We ran LDA on a substitutional cadmium impurity at the sodium site in sodium scandium bismuth oxide NaSc₂BiO₆ [#146] (1 in 4) and found that its calculated widest gap near the Fermi level is 2.410 eV and its calculated gap between filled and empty levels is 0.000 eV.
When a neutral oxygen vacancy (site 1 of 8) in CdZnGeO₄ [#8] (28-atom cell) is calculated with vdW-DF-C09, the calculated widest gap near the Fermi level is 0.772 eV and the calculated gap between filled and empty levels is 0.772 eV.
When a substitutional gallium impurity at the indium site (site 2 of 5) in In₅AlPSb₅ [#1] (1 in 20) is calculated with HSE, the calculated widest gap near the Fermi level is 0.392 eV and the calculated gap between filled and empty levels is 0.392 eV.
When Mo2SeTe3 [P2/m] is calculated with LDA, the calculated widest gap near the Fermi level is 0.604 eV and the calculated gap between filled and empty levels is 0.604 eV.
When a neutral O vacancy (site 1 of 2) in LuH2O2Cl [P21/m] (24-atom cell) is calculated with HSE, the calculated widest gap near the Fermi level is 5.989 eV and the calculated gap between filled and empty levels is 5.989 eV.
Measurements on undoped Ca2Nb2O7 (phase not stated) find a band gap of 4.3 eV (powder). We ran DD-RSH-CAM on Sr substituting for Ca in Ca2Nb2O7 [Fd-3m] (1 in 8) and found that its calculated widest gap near the Fermi level is 3.584 eV and its calculated gap between filled and empty levels is 3.584 eV.
When MgSiP2 (I-42d) is measured, the band gap is 2.34 eV (chalcopyrite, UV-vis-NIR transmittance). When chalcopyrite MgSiP2 [I-42d] is calculated with r2SCANh, the calculated widest gap near the Fermi level is 2.088 eV and the calculated gap between filled and empty levels is 2.088 eV.
As measured, undoped CuInS2 (chalcopyrite, I-42d) has a band gap of 1.55 eV (single crystal, optical absorption). When a substitutional lutetium impurity at the indium site in roquesite (CuInS₂) (1 in 8) is calculated with r2SCAN0, the calculated widest gap near the Fermi level is 2.291 eV and the calculated gap between filled and empty levels is 2.291 eV.
In experiments on SrTiO3 (Pm-3m), the band gap is 3.2 eV (bulk). We ran M05-2X on cubic perovskite SrTiO₃ and found that its calculated widest gap near the Fermi level is 6.722 eV and its calculated gap between filled and empty levels is 6.722 eV.
We ran SOGGA11-X on a neutral interstitial copper atom in Sr₂NH [#166] (28-atom cell) and found that its calculated widest gap near the Fermi level is 2.441 eV, its calculated gap between filled and empty levels is 2.441 eV, its net spin moment of the cell is 1 μB and its largest spin moment on one atom is 0.222 μB.
As measured, Sb4O5Cl2 (P21/c) has a band gap of 3.4 eV (powder, UV-vis absorption edge). When Sb₄O₅Cl₂ [#14] is calculated with LDA, the calculated widest gap near the Fermi level is 2.600 eV and the calculated gap between filled and empty levels is 2.600 eV.
When a substitutional sodium impurity at the potassium site in francium potassium chloride FrKCl₂ [#166] (1 in 7) is calculated with DD-RSH-CAM, the calculated widest gap near the Fermi level is 8.110 eV and the calculated gap between filled and empty levels is 8.110 eV.